Simulation summary

Formula, Symmetry, Method, G-modulus [GPa], Young modulus [GPa], observed
Pb2CrO5, "C2/m, no. 12", r²SCAN, 14, 37, -
YRu2B2, "Fddd, no. 70", r²SCAN, 59, 162, -
TlBi3O4Cl2, "Amm2, no. 38", r2SCAN+rVV10, 23, 60, -
CsCaCo4P4, "P4/mmm, no. 123", PBEsol, 45, 113, -
D023 ZrAl3, -, r²SCAN, 92, 215, "Young's modulus 200 GPa (295 K, Berkovich nanoindentation)"
Ca4CoO6, "R-3c, no. 167", r2SCAN+U, 70, 176, -
fcc Mg, -, r2SCAN+rVV10, 14, 38, "Mg (P63/mmc): shear modulus 17 GPa (approximate engineering value); Mg (hcp, P63/mmc): Young's modulus 44.8 GPa"
V12O29, C2/m, r²SCAN, 43, 110, -